AsGaIn3N3 (space group P3m1) by PET-OMAD-S (machine-learned potential) => Hill-averaged shear modulus G_H 24.35 GPa, VRH-averaged elastic modulus E 67.54 GPa, single-crystal elastic constant C11 126.3 GPa, single-crystal elastic constant C12 77.54 GPa, single-crystal elastic constant C13 80.57 GPa, single-crystal elastic constant C33 178.5 GPa
MnNiPdS6 (space group P312) by SCAN+rVV10 (remark: not the ground state; doubtful: so small a gap may close between the k-points) => calculated VBM–CBM gap 0.0 eV
Cu5Ti (space group F-43m) by SCAN+rVV10 => near-Fermi-level density of states (DOS, window half-width ≈ 0.2 eV) 0.654 states/eV per atom
Al2Pt5Sc (space group I4/mmm), on the lattice of YPt5Al2 by r2SCAN => calculated VBM–CBM gap 0.0 eV
TiPd7 (space group I4/mmm), +1.2% biaxial strain in the (100) plane by GFN1-xTB (tight binding) => average volume per atom 16 Å³/atom
Sc3Ga2Al2N7 (space group R-3m) by HSE06 (remark: without LO-TO splitting) => highest-frequency Γ mode without LO–TO splitting 776 1/cm
Ge3C (space group Imm2) by PBEsol => average volume per atom 17 Å³/atom
MgPb2SnSe4 (space group P2/m) by r2SCAN => mass per unit volume 6.779 g/cc, average nearest-neighbour interatomic distance 2.921 Å, a-axis lattice constant 7.308 Å, b-axis length 4.213 Å, cell length c 7.358 Å, lattice parameter β (conventional cell) 109.2 °
ZnGa2Se4 (space group I-42m), on the lattice of ZnIn2Se4 by r2SCAN => calculated E_g^dir 1.070 eV [expt.: unstrained ZnGa2Se4 (defective stannite, I-42m): band gap = 2.44 eV (single crystal, 0 K, temperature-dependent optical absorption)]
As2Ni2Sr (space group P-3m1) by r2SCAN => ab-plane electron-phonon resistivity at 300 K 14.24 uOhm cm, ρ_ph(300 K) along c 32.75 uOhm cm, λ_e-ph 0.328, conduction-electron mean free path at 300 K 7.966 nm
ordered ScP0.5Sb0.5 (space group P4/mmm) by MACE-MPA-0 (machine-learned potential) => Hill-averaged shear modulus G_H 48.48 GPa, VRH-averaged elastic modulus E 119.7 GPa, single-crystal elastic constant C11 133.4 GPa, single-crystal elastic constant C12 64.15 GPa, single-crystal elastic constant C13 26.37 GPa, single-crystal elastic constant C33 177.1 GPa
CoNi4Pd (space group P3m1), +2.4% uniaxial strain along [11-20], other dimensions held by r2SCAN => calculated VBM–CBM gap 0.0 eV
Ag3Al4Ni (space group P4/mmm) by PBEsol (remark: without LO-TO splitting) => highest-frequency Γ mode without LO–TO splitting 334 1/cm
ScY2Zn3 (space group P4/mmm) by r2SCAN+SOC => near-Fermi-level density of states (DOS, window half-width ≈ 0.2 eV) 0.867 states/eV per atom
AlNb (space group Fd-3m) by HSE06 (remark: doubtful) => mean carrier speed at the Fermi energy 6.080 10⁵ m/s
CaLiSb (space group P4/nmm) by r2SCAN => m_h* (harmonic average over directions) 0.302 m₀